DFT results

Calculations on ZrTiNbN3 [P3m1] with GGA-PBEsol yield a unit cell dimension a of 3.098 Å, a unit cell dimension c of 7.590 Å, a ρ of 7.213 g/cc, a mean nearest-neighbor separation of 2.170 Å and an average distance between Zr and its 6 nearest neighbours of 2.241 Å.
Calculations on hcp Li [P63/mmc] with GGA-PBEsol yield a unit cell dimension a of 3.047 Å, a unit cell dimension c of 4.991 Å, a ρ of 0.574 g/cc, a mean nearest-neighbor separation of 3.047 Å and an average distance between Li and its 12 nearest neighbours of 3.050 Å. Measurements on it find a = 3.111 Å (hexagonal) and a density of 0.544 g/cm³ (hcp, 78 K, X-ray diffraction).
With PBE+D3(BJ), we obtain for a free-standing 2D crystal of SiSSe a unit cell dimension a of 3.374 Å, a mean nearest-neighbor separation of 2.373 Å and a thickness between the outermost atoms of 2.761 Å.
With PBE+D3(BJ), we obtain for a sheet of HfSeTe (two layers, parallel, Te over Hf) a unit cell dimension a of 3.806 Å, a mean nearest-neighbor separation of 2.735 Å, a thickness between the outermost atoms of 9.934 Å and a spacing d between monolayer centers in the bilayer of 6.561 Å.
Calculations on a free-standing 2D crystal of Sc2SeTe2 (bilayer, 0° twist, Te atop Sc) with PBE+D3(BJ) yield a unit cell dimension a of 4.009 Å, a mean nearest-neighbor separation of 2.775 Å, a thickness between the outermost atoms of 16.56 Å and a spacing d between monolayer centers in the bilayer of 9.860 Å.
Calculations on NbMoSe4 [P-6m2] with PBE+D3(BJ) yield a unit cell dimension a of 3.349 Å, a unit cell dimension c of 12.59 Å, a ρ of 6.852 g/cc, a mean nearest-neighbor separation of 2.561 Å and an average distance between Se and its 3 nearest neighbours of 2.561 Å.
Calculations on LiScS2 [P-6m2] with GGA-PBEsol yield a unit cell dimension a of 4.348 Å, a unit cell dimension c of 4.997 Å, a ρ of 2.355 g/cc, a mean nearest-neighbor separation of 2.498 Å and an average distance between S and its 5 nearest neighbours of 2.506 Å.
With r²SCAN, we obtain for Ge3Sn [P3m1] a unit cell dimension a of 4.162 Å, a unit cell dimension c of 6.885 Å, a ρ of 5.412 g/cc, a mean nearest-neighbor separation of 2.515 Å and an average distance between Ge and its 4 nearest neighbours of 2.545 Å.
Calculations on a free-standing 2D crystal of TiSe2 (bilayer, 180° twist, Se on top of Se) with PBE+D3(BJ) yield a unit cell dimension a of 3.478 Å, a mean nearest-neighbor separation of 2.544 Å, a thickness between the outermost atoms of 9.672 Å and a spacing d between monolayer centers in the bilayer of 6.536 Å.
Calculations on a free-standing 2D crystal of Pt3Se4Te2 (bilayer, 0° twist, Se atop Pt) with PBE+D3(BJ) yield a unit cell dimension a of 3.855 Å, a mean nearest-neighbor separation of 2.579 Å, a thickness between the outermost atoms of 27.85 Å and a spacing d between monolayer centers in the bilayer of 15.29 Å.
Calculations on a free-standing 2D crystal of InSe (bilayer, parallel stacking, Se above a hollow site) with PBE+D3(BJ) yield a unit cell dimension a of 4.024 Å, a mean nearest-neighbor separation of 2.659 Å, a thickness between the outermost atoms of 13.70 Å and a spacing d between monolayer centers in the bilayer of 8.320 Å.
Calculations on MoVS2Se2 [P3m1] with rev-vdW-DF2 yield a unit cell dimension a of 3.237 Å, a unit cell dimension c of 12.42 Å, a ρ of 5.434 g/cc, a mean nearest-neighbor separation of 2.425 Å and an average distance between S and its 3 nearest neighbours of 2.379 Å.
With PBE+D3(BJ), we obtain for a free-standing 2D crystal of PbTl2GeTe2 (180°-twisted bilayer, Te-on-Pb stacking) a unit cell dimension a of 4.465 Å, a mean nearest-neighbor separation of 2.815 Å, a thickness between the outermost atoms of 21.41 Å and a spacing d between monolayer centers in the bilayer of 12.12 Å.
With PBE+D3(BJ), we obtain for a free-standing 2D crystal of GeSSe a unit cell dimension a of 3.507 Å, a mean nearest-neighbor separation of 2.479 Å and a thickness between the outermost atoms of 2.909 Å.
With PBE+D3(BJ), we obtain for a sheet of InGaSe2 (two layers, turned 180°, Se over In) a unit cell dimension a of 3.892 Å, a mean nearest-neighbor separation of 2.571 Å, a thickness between the outermost atoms of 13.33 Å and a spacing d between monolayer centers in the bilayer of 8.210 Å.
Calculations on a free-standing 2D crystal of SiTe2 (bilayer, 0° twist, Te atop Si) with PBE+D3(BJ) yield a unit cell dimension a of 3.741 Å, a mean nearest-neighbor separation of 2.710 Å, a thickness between the outermost atoms of 9.858 Å and a spacing d between monolayer centers in the bilayer of 6.583 Å.
Calculations on Pb2SSe [P4/nmm] with GGA-PBEsol yield a unit cell dimension a of 4.244 Å, a unit cell dimension c of 12.03 Å, a ρ of 8.051 g/cc, a mean nearest-neighbor separation of 2.956 Å and an average distance between S and its 6 nearest neighbours of 2.984 Å.
With GGA-PBE, we obtain for Mg2AuAgZn2 [P-6m2] a unit cell dimension a of 4.531 Å, a unit cell dimension c of 5.956 Å, a ρ of 7.593 g/cc, a mean nearest-neighbor separation of 2.729 Å and an average distance between Zn and its 11 nearest neighbours of 2.897 Å.
Calculations on a free-standing 2D crystal of ScSbSeTe2 with PBE+D3(BJ) yield a unit cell dimension a of 4.089 Å, a mean nearest-neighbor separation of 2.848 Å and a thickness between the outermost atoms of 7.001 Å.
Calculations on a sheet of WSeTe (two layers, turned 180°, Te over Se) with rev-vdW-DF2 yield a unit cell dimension a of 3.415 Å, a mean nearest-neighbor separation of 2.615 Å, a thickness between the outermost atoms of 10.95 Å and a spacing d between monolayer centers in the bilayer of 7.436 Å.
Calculations on C15 HfZn2 [Fd-3m] with GGA-PBEsol yield a unit cell dimension a of 7.231 Å, a ρ of 10.87 g/cc, a mean nearest-neighbor separation of 2.704 Å and an average distance between Zn and its 6 nearest neighbours of 2.556 Å. Experimentally, HfZn2 (Fd-3m) has a = 7.32 Å (diffraction).
Calculations on a free-standing 2D crystal of MoSeTe (180°-twisted bilayer, Se-on-Te stacking) with PBE+D3(BJ) yield a unit cell dimension a of 3.389 Å, a mean nearest-neighbor separation of 2.599 Å, a thickness between the outermost atoms of 10.76 Å and a spacing d between monolayer centers in the bilayer of 7.256 Å.
With PBE+D3(BJ), we obtain for a sheet of SbGaSe2Te (two layers, turned 180°, Se over Sb) a unit cell dimension a of 3.926 Å, a mean nearest-neighbor separation of 2.762 Å, a thickness between the outermost atoms of 16.14 Å and a spacing d between monolayer centers in the bilayer of 9.523 Å.
Calculations on ZrSnS2Se2 [P3m1] with PBE+D3(BJ) yield a unit cell dimension a of 3.718 Å, a unit cell dimension c of 11.81 Å, a ρ of 5.076 g/cc, a mean nearest-neighbor separation of 2.619 Å and an average distance between Se and its 3 nearest neighbours of 2.695 Å.